DFT results

ScPd2Si2(1 1 2) surface [I4/mmm]
functional: r2SCAN
workfunction: 4.61 eV

Y6PtI10 [P-1]
functional: r2SCAN+rVV10
iodine loss energy referenced to the elemental solid: 2.28 eV per I atom
first-stage gravimetric iodine release capacity: 63.5 %

VSO4·H2O [C2/c]
functional: r2SCAN
remark: the magnetic order is undecided
maximum on-site magnetic moment: 2.26 μB
saturation magnetization: 0.38 T
energy of the lowest non-ferromagnetic order relative to the ferromagnetic state: 0.0 meV per magnetic atom

Sc6RuOsAl [Immm]
functional: r2SCAN
net spin moment: 0.00 Bohr magnetons per atom

defect chalcopyrite cadmium gallium telluride, start: r²SCAN
functional: G0W0 from r2SCAN
minimum direct G0W0 band gap (r2SCAN starting point): 2.28 eV
difference between the direct and fundamental band gaps (G0W0 from r2SCAN): 0.00 eV

Ba3AlS4Cl [Pnma]
functional: r2SCAN+rVV10
net spin moment: 0.00 Bohr magnetons per atom

V2CrRuP4 [Cmce]
functional: r2SCAN
net spin moment: 0.07 Bohr magnetons per atom

Nd2CoMnO6 [P21/m]
functional: r2SCAN+U
enthalpy of formation: -2.78 eV atom⁻¹

Cu2GaBSe4 [I-4]
functional: r2SCAN
volume per atom: 19.3 Å^3/atom

CaLa2Se4 [I-42d]
functional: HSE06
calculated bandgap energy: 2.57 eV

Rb2AgBr3 [Pnma]
functional: HSEsol
volume per atom: 34.0 Å^3/atom

NaBeP [P63/mmc]
functional: r2SCANh
calculated direct gap E_g^dir: 2.76 eV
calculated density: 2.05 g/cm^3

Zn(OH)2·3H2O [Cc]
functional: r2SCAN+rVV10
volume per atom: 7.2 Å^3/atom

Cu3CrF12 [C2/c]
functional: r2SCAN+U
calculated density: 4.21 g/cm^3
signed distance to the hull of all other phases (positive above): 12 meV per atom

NaTl4O2I [C2/c]
functional: r2SCAN+rVV10
cohesive energy E_c: 3.03 eV atom⁻¹

diamminenickel(II) chloride (Ni(NH3)2Cl2) [C2/m]
functional: r2SCAN+rVV10
enthalpy of formation: -0.68 eV atom⁻¹

Sr3Bi2Te3 [Pmm2]
functional: r2SCAN
calculated density: 5.90 g/cm^3
signed distance to the hull of all other phases (positive above): 104 meV per atom
cohesive energy E_c: 3.52 eV atom⁻¹
Fermi-level density of states: 0.00 per eV per atom

Rb2PdCr9S16 [P-1]
functional: r2SCAN
calculated density: 3.94 g/cm^3
signed distance to the hull of all other phases (positive above): 23 meV per atom
cohesive energy E_c: 4.08 eV atom⁻¹

InTaOBr4 [C2]
functional: HSE06+D3
net spin moment: 0.00 Bohr magnetons per atom

LiBeN [P213]
functional: PBE
volume per atom: 7.8 Å^3/atom
experiment: LiBeN (P21/c): volume 8.58 Å³/atom (diffraction)

manganese chromate (MnCrO4) [P-421m]
functional: r2SCAN+U
volume per atom: 9.3 Å^3/atom
experiment: MnCrO4 (Cmcm): volume 12.84 Å³/atom (298 K, diffraction)

ScPdCuAu [P4/nmm]
functional: r2SCAN
volume per atom: 16.0 Å^3/atom

alpha-magnesium hydride [P42/mnm]
functional: r2SCAN, fully quasi-harmonic
α_V/3 at room temperature (r2SCAN, full QHA): 8.2 10⁻⁶/K

KCu4Se4 [Cmmm]
functional: r2SCAN
net spin moment: 0.00 Bohr magnetons per atom